Simulation summary

copper indium selenide (CuInSe2) (space group Pmn2_1, #31) (ε_biax = -2% in the (010) plane) was studied in SevenNet-l3i5 (machine-learned potential), where its V/N equals 25.1 Å³ per atom. As measured, unstrained CuInSe2 (I-42d) has a volume of 24.29 Å³/atom (diffraction).
Within GGA-PBEsol, Sc2AlBi3 (space group P-6m2, #187) is found to have a V/N of 26.6 Å³ per atom.
Within GGA-PBEsol, Fe4Co (space group Fmmm, #69) is found to have a V/N of 10.9 Å³ per atom.
Within r²SCAN, SrSnZr2O6 (space group P4/mmm, #123) is found to have a V/N of 14.3 Å³ per atom.
Ru2FeNi (space group C2/m) was studied in GGA-PBEsol, where its V/N equals 12.1 Å³ per atom.
Within GGA-PBEsol, ringwoodite (dimagnesium silicate) is found to have a V/N of 9.4 Å³ per atom. Experimentally, Mg2SiO4 (Fd-3m) has a volume of 9.36 Å³/atom (diffraction).
Within LDA, zirconium(IV) selenide (ZrSe2) (space group P2_1/c, #14) is found to have a V/N of 22.4 Å³ per atom.
Nb5Se4 (space group I4/m, #87) was studied in GFN1-xTB (tight binding), where its V/N equals 18.0 Å³ per atom.
In2GaSb3 (space group P3m1, #156) was studied in MACE-MPA-0 (machine-learned potential), where its V/N equals 34.0 Å³ per atom.
Within GGA-PBE, LiMg (space group P-6m2, #187) (ε_biax = -0.75% in the (10-10) plane) is found to have a V/N of 21.1 Å³ per atom.
MnZrO3 (space group R-3) (+1.6% uniaxial strain along [1-100]) was studied in PET-OMat-S (machine-learned potential), where its V/N equals 12.7 Å³ per atom.
Within LDA, Mg2SSe (space group P-4m2, #115) (-0.8% [001] uniaxial strain) is found to have a V/N of 24.1 Å³ per atom.
Within MACE-MPA-0 (machine-learned potential), KScTi2O6 (space group Amm2, #38) is found to have a V/N of 12.3 Å³ per atom.
CuGaAsBr (space group I212121) was studied in PET-OMAD-S+D3(BJ) (machine-learned potential), where its V/N equals 22.2 Å³ per atom.
WTiCN (space group P-3m1, #164) was studied in SevenNet-l3i5 (machine-learned potential), where its V/N equals 10.2 Å³ per atom.
α-germanium(II) telluride (space group R3m, #160) (P = 3 GPa) was studied in SevenNet-l3i5 (machine-learned potential), where its V/N equals 26.0 Å³ per atom. Experiment gives GeTe (Fm-3m) at ambient pressure a volume of 27.27 Å³/atom (diffraction).
PtNi3Ge2Si2 (space group Pm) (at 3 GPa) was studied in PET-OMAD-S (machine-learned potential), where its V/N equals 13.0 Å³ per atom.
Within PET-OMAD-S (machine-learned potential), MgCd2Zn2Te5 (space group Imm2) (-2% biaxial strain in the (001) plane) is found to have a V/N of 31.0 Å³ per atom.
Within vdW-DF, SnGeS2 (space group Pmn21) is found to have a V/N of 26.7 Å³ per atom.
Within r2SCAN+rVV10, Hf3N2 (space group R3m, #160) is found to have a V/N of 13.7 Å³ per atom.
SrCo2Ge2 (space group I4/mmm, #139) was studied in RPBE, where its V/N equals 18.4 Å³ per atom.
elemental potassium (K) (space group Im-3m, #229) was studied in PET-MAD-S 1.6 (machine-learned potential), where its V/N equals 75.4 Å³ per atom. Measurements on it find a volume of 71.77 Å³/atom (66 K, diffraction).
Cu2FCl (space group P4/mmm) (at 2 GPa) was studied in GGA-PBEsol, where its V/N equals 13.0 Å³ per atom.
Within GGA-PBEsol, MgCdHg2Te4 (space group Pmm2, #25) is found to have a V/N of 34.5 Å³ per atom.
Within PET-OMat-S+D3(BJ) (machine-learned potential), rubidium hexafluoroarsenate(V) (RbAsF6) (space group R-3, #148) (P = 3 GPa) is found to have a V/N of 14.5 Å³ per atom.
Within r²SCAN, Pb2HgSe2Te (space group Immm, #71) is found to have a V/N of 29.1 Å³ per atom.
Within MACE-MPA-0 (machine-learned potential), CdMgGa4O8 (space group F-43m, #216) is found to have a V/N of 11.3 Å³ per atom.
Within GGA-PBE, chalcopyrite-type zinc germanium diphosphide is found to have a V/N of 20.6 Å³ per atom. As measured, it has a volume of 20.05 Å³/atom (diffraction).
ZrTiN2O (space group Cm, #8) (+1.6% [100] uniaxial strain) was studied in MACE-MPA-0 (machine-learned potential), where its V/N equals 11.4 Å³ per atom.
AuSn8Sb (space group C222, #21) (ε_biax = +0.75% in the (010) plane) was studied in SevenNet-l3i5 (machine-learned potential), where its V/N equals 28.2 Å³ per atom.
HfTi2TaSi4 (space group Pmmm, #47) was studied in PET-OMAD-S (machine-learned potential), where its V/N equals 15.3 Å³ per atom.
Within GGA-PBEsol, Re4As6S3 (space group R3m, #160) is found to have a V/N of 18.5 Å³ per atom.